Computed values

crystal, symmetry, case, measured, method, remark, result
TiPd5Zn, "P4/mmm, No. 123", -, -, DFT (LDA), -, average volume per atom 14.8 Å3/atom
CaAg3Ga, "I4mm, No. 107", -, -, DFT-r2SCAN, -, bulk modulus K 66 GPa
Sc2InGaN4, P2/m, +1.6% biaxial strain in the (001) plane, -, DFT-PBEsol, -, theoretical band gap Eg 1.40 eV
Ba2IrCu, R3m, -, -, HSE03+SOC, -, DOS near EF (about ±0.2 eV) 0.474 states/eV per atom
zinc tantalate, "C2, No. 5", -, -, DFT-PBEsol, -, harmonic average of the effective mass of holes over crystal directions 1.944 m_0; GH 54.09 GPa; polycrystalline Young's modulus (Hill) 139.2 GPa; max. Γ phonon freq. (computed cell) 870.0 cm⁻¹; Poisson's ratio νH in the Hill approximation 0.286; longitudinal acoustic velocity (polycrystalline average) 4.807 km/s
Zr2Se, P63/mmc, -, -, DFT-PBEsol, -, DOS near EF (about ±0.2 eV) 0.534 states/eV per atom
CaSnF6, "Fm-3m, No. 225", at 4 GPa, -, DFT-HSE06, -, theoretical band gap Eg 8.40 eV
YSc2In2N5, "Cm, No. 8", -, -, DFT-PBEsol, -, theoretical min. direct gap 1.335 eV
Rb2TeBr4I2, "C2/m, No. 12", -, -, DFT-HSE06, -, theoretical min. direct gap 2.610 eV
SrPdP, "I4_1md, No. 109", "-1.5% uniaxial deformation along [100], cell otherwise fixed", -, DFT-HSE06, -, theoretical band gap Eg 0.00 eV
titanium nitride, -, -, -, DFT (LDA), -, DOS near EF (about ±0.2 eV) 0.392 states/eV per atom; average band velocity magnitude at EF 7.416 10⁵ m/s
LiNbPtCd, "F-43m, No. 216", -, -, PET-OMat-S (machine-learned potential), -, lowest q = 0 optical phonon frequency ν_opt (minus sign if imaginary) 154.8 cm⁻¹
ScPdAuZn, "F-43m, No. 216", -, -, DFT-HSE06, -, bulk modulus K 121 GPa
MnHgCl2, C2/m, -, -, DFT-HSE06, doubtful: it relaxed to a cell whose proportions differ from the given one's by over 8%, average volume per atom 31.5 Å3/atom
Pt6CdAg3, "Pm, No. 6", "(010) biaxial strain, ε∥ = +2.25%, ε⊥ = 0", -, PET-OMAD-S (machine-learned potential), without LO-TO splitting, ω_max(Γ) 194 cm⁻¹
NaAgC2, "P4/mmm, No. 123", -, "highest zone-centre phonon 1965 cm⁻¹ (powder, Raman)", DFT (LDA), without LO-TO splitting, ω_max(Γ) 2006 cm⁻¹